VTa2NbO8 in #35, (001) biaxial strain, ε = +2% by LDA => total magnetic moment per atom 0.23 μB per atom
Mn2VSbTe5, sheet, +1% biaxial strain in its plane by PBE => total magnetic moment per atom 1.30 μB per atom
KLaRu2O6 in #44 by r2SCAN => total magnetic moment per atom 0.40 μB per atom
WReSe4 in #187, at p = 2 GPa by HSEsol => total magnetic moment per atom 0.17 μB per atom
3R-AgNiO2 in #166 by PBEsol => total magnetic moment per atom 0.20 μB per atom
MnFeCo3Pd3 in Pmmm, +1.5% shear strain between [100] and [001] by PW91 => total magnetic moment per atom 1.41 μB per atom
RuNiC in #43 by PBE => total magnetic moment per atom 0.00 μB per atom
MnFeBr4, ultrathin sheet, +4% in-plane uniaxial strain perpendicular to the shortest lattice vector, other dimensions fixed by PBEsol => total magnetic moment per atom 1.50 μB per atom
TlCr3TaO9 in P-6c2 by PBE+U => total magnetic moment per atom 0.43 μB per atom
MnGe2 in #140 by PBE => total magnetic moment per atom 0.52 μB per atom
Sr2CoReO6 in #87 by PBE (remark: not the ground state) => total magnetic moment per atom 0.20 μB per atom
NiCo2Si in #225 by LDA => total magnetic moment per atom 0.32 μB per atom
La8CoNi3O17 in #5 by r2SCAN => total magnetic moment per atom 0.17 μB per atom
WReS4 in P-6m2 by rev-vdW-DF2 => total magnetic moment per atom 0.06 μB per atom
Ba2Ni2OS2F2 in #139 by RPBE => total magnetic moment per atom 0.24 μB per atom
Heusler MnNi2In, lattice fixed to that of MnCu2In by LDA => total magnetic moment per atom 1.08 μB per atom; vs experiment: unstrained MnNi2In (Fm-3m): net moment 1.1 μB/atom
BaSrReSnO6 in #156 by PBEsol => total magnetic moment per atom 0.10 μB per atom
Fe2Au3Ni3 in Pmmm by PBEsol => total magnetic moment per atom 0.99 μB per atom
PtNi5 in Pmmm by LDA => total magnetic moment per atom 0.58 μB per atom
Sr3Fe2O5Cl2 in #139, lattice fixed to that of Sr3Fe2O5Br2 by PBE => total magnetic moment per atom 0.70 μB per atom
Rb2AuVF8 in Immm by PBE+U => total magnetic moment per atom 0.17 μB per atom
CoPt in #221 by revTPSS => total magnetic moment per atom 1.18 μB per atom; vs experiment: CoPt (tetragonal, P4/mmm): saturation moment per atom 1.18 μB (low temperature)
ReO3-type FeF3 in #221, (001) biaxial strain, ε = +0.8% by PBE+U => total magnetic moment per atom 1.25 μB per atom
VMnZn6 in P4/mmm, -2.4% biaxial strain in the (001) plane by AM05 (remark: doubtful) => total magnetic moment per atom 0.18 μB per atom